DFT-PBEsol run on V2AlC MAX phase (space group P63/mmc) finished: electrical resistivity at 300 K = 16.6 uOhm cm [observed: resistivity 25 μΩ cm (300 K)]
DFT-PBEsol run on rock-salt ZrN (space group Fm3̄m, no. 225), +1.5% [110] uniaxial strain finished: electrical resistivity at 300 K = 11.7 uOhm cm [observed: unstrained ZrN (fcc, Fm-3m): resistivity 21 μΩ cm]
DFT-PBEsol run on AlB2-type ScB₂, [112̄0], [0001] shear strain component = +4.5% finished: electrical resistivity at 300 K = 8.0 uOhm cm [observed: unstrained ScB2 (P6/mmm): resistivity 55 μΩ cm (293 K, approximate, read from a figure)]
DFT (r2SCAN) run on tetragonal TiMo₂Al (space group P4/mmm, no. 123) finished: electrical resistivity at 300 K = 19.0 uOhm cm